{"formula": "ZrH2(101) (I4/mmm)/As2Se3(010) (P21/c) junction", "xc": "r2SCAN+rVV10", "minimum interfacial distance [Å]": 2.31, "interfacial dipole energy [eV]": -1.33}
{"formula": "Ni3Si(111) (Pm-3m)/Cu(111) (Fm-3m) junction", "xc": "r2SCAN+rVV10", "ideal work of separation (W_sep) [J/m2]": 4.07, "minimum interfacial distance [Å]": 2.48, "work function difference (Ni3Si minus Cu) [eV]": 0.0939}
{"formula": "RbSmSe2(0001) (R-3m)/BaHCl(001) (P4/nmm) interface", "xc": "r2SCAN+rVV10 with HSE06 band edges", "remark": "4f levels left out", "valence-band offset (RbSmSe2 minus BaHCl) [eV]": 3.97, "conduction-band offset (RbSmSe2 minus BaHCl) [eV]": 2.05}
{"formula": "Fm-3m YN(100) on P213 RuGe(100)", "xc": "r2SCAN+rVV10 with HSE06 band edges", "valence-band offset (YN minus RuGe) [eV]": -0.625, "conduction-band offset (YN minus RuGe) [eV]": -0.110}
{"formula": "junction between InxAl1−xN (x = 0.0625) and In0.0625Al0.25Ga0.6875N, strained to GaN (0001)", "xc": "HSE06 with spin–orbit coupling", "remark": "this method failed a lab check: barrier for holes", "valence-band offset (In0.0625Al0.9375N minus In0.0625Al0.25Ga0.6875N) [eV]": -0.369}
{"formula": "GaN(100) (F-43m)/NbRuSb(100) (F-43m) junction, lattice match 2", "xc": "r2SCAN+rVV10", "ideal work of separation (W_sep) [J/m2]": 3.85, "minimum interfacial distance [Å]": 2.00, "interfacial dipole energy [eV]": 1.22}
{"formula": "RuS2(100) (Pa-3)/NaMgF3(101) (Pnma) interface", "xc": "r2SCAN+rVV10 with HSE06 band edges", "valence-band offset (RuS2 minus NaMgF3) [eV]": 3.80, "conduction-band offset (RuS2 minus NaMgF3) [eV]": -4.06}
{"formula": "ScPtSb(100) (F-43m)/AgInO2(01-12) (R-3m) interface", "xc": "r2SCAN+rVV10 with HSE06 band edges", "valence-band offset (ScPtSb minus AgInO2) [eV]": 1.87, "conduction-band offset (ScPtSb minus AgInO2) [eV]": 1.03}
{"formula": "Ti3Al", "sg": "P63/mmc", "xc": "r²SCAN", "volume per atom [Å3/atom]": 16.6, "expt.": "volume 16.72 Å³/atom (300 K, diffraction)"}
{"formula": "V(100) (Im-3m) contact to BaTiO3(100) (Amm2)", "xc": "r2SCAN+rVV10 with HSE06 band edges", "remark": "this method failed a lab check: a barrier's change between two metals on one substrate", "electron injection barrier [eV]": 0.696, "hole injection barrier [eV]": 2.82}
{"formula": "Pd(100) (Fm-3m)/CaSnO3(010) (Pnma) junction", "xc": "r2SCAN+rVV10", "minimum interfacial distance [Å]": 2.08, "interfacial dipole energy [eV]": 0.154}
{"formula": "ScAs(100) (Fm-3m)/Zn3P2(100) (P42/nmc) junction, lattice match 2", "xc": "r2SCAN+rVV10", "remark": "this method failed a lab check: work of separation", "ideal work of separation (W_sep) [J/m2]": 1.18}
{"formula": "NaBiF4", "sg": "P4/mmm, No. 123", "xc": "r²SCAN", "volume per atom [Å3/atom]": 14.2}
{"formula": "Ag(100) (Fm-3m)/SrSe(100) (Fm-3m) junction", "xc": "r2SCAN+rVV10", "minimum interfacial distance [Å]": 2.83, "interfacial dipole energy [eV]": 1.30}
{"formula": "Ca(110) (Fm-3m) contact to CaIn2P2(10-10) (P63/mmc), lattice match 2", "xc": "r2SCAN+rVV10 with HSE06 band edges", "remark": "this method failed a lab check: a barrier's change between two metals on one substrate", "electron injection barrier [eV]": 0.788, "hole injection barrier [eV]": 0.353}
{"formula": "NbSe3(10-1) (P21/m)/HfO2(100) (P42/nmc) junction", "xc": "r2SCAN+rVV10", "minimum interfacial distance [Å]": 2.60, "interfacial dipole energy [eV]": 0.250}
{"formula": "P6/mmm YB2(11-20) on C2/c Ta2O5(110)", "xc": "r2SCAN+rVV10", "minimum interfacial distance [Å]": 1.50, "interfacial dipole energy [eV]": -0.626}
{"formula": "Fm-3m BaO(100) on I-42d CuAlS2(110)", "xc": "r2SCAN+rVV10", "ideal work of separation (W_sep) [J/m2]": 0.990, "minimum interfacial distance [Å]": 1.73, "interfacial dipole energy [eV]": -3.02}
{"formula": "Pm-3m Sc3InN(100) on Pnma SrCaSn(100)", "xc": "r2SCAN+rVV10", "remark": "this method failed a lab check: work of separation", "ideal work of separation (W_sep) [J/m2]": 1.44}
{"formula": "Fm-3m Ag(111) on P63/mmc Ti2AlN(0001), fit 2", "xc": "r2SCAN+rVV10", "ideal work of separation (W_sep) [J/m2]": 3.42, "minimum interfacial distance [Å]": 2.79, "work function difference (Ag minus Ti2AlN) [eV]": -0.479}
{"formula": "P21/c LaTaO4(100) on P63/m Si3N4(10-10)", "xc": "r2SCAN+rVV10", "ideal work of separation (W_sep) [J/m2]": 2.35, "minimum interfacial distance [Å]": 1.69, "interfacial dipole energy [eV]": -2.93}
{"formula": "MgI2/GaGeTe vdW heterojunction", "xc": "r2SCAN+rVV10 with HSE06 band edges", "conduction-band offset (MgI2 minus GaGeTe) [eV]": 1.19}
{"formula": "MoSi2N4/Sb2Te2Se vdW heterojunction", "xc": "r2SCAN+rVV10", "E_bind [meV/Å^2]": 16.2, "van der Waals gap [Å]": 3.52, "interface dipole potential step [eV]": -0.143}
{"formula": "junction between GaAs1−xSbx (x = 0.5) and Al0.0625Ga0.9375As0.4375Sb0.5625, strained to InP (001)", "xc": "HSE06 with spin–orbit coupling", "conduction-band offset (Al0.0625Ga0.9375As0.4375Sb0.5625 minus GaAs0.5Sb0.5) [eV]": 0.0778, "valence-band offset (GaAs0.5Sb0.5 minus Al0.0625Ga0.9375As0.4375Sb0.5625) [eV]": -0.0418, "theoretical energy gap of GaAs0.5Sb0.5 [eV]": 0.741, "theoretical energy gap of Al0.0625Ga0.9375As0.4375Sb0.5625 [eV]": 0.777}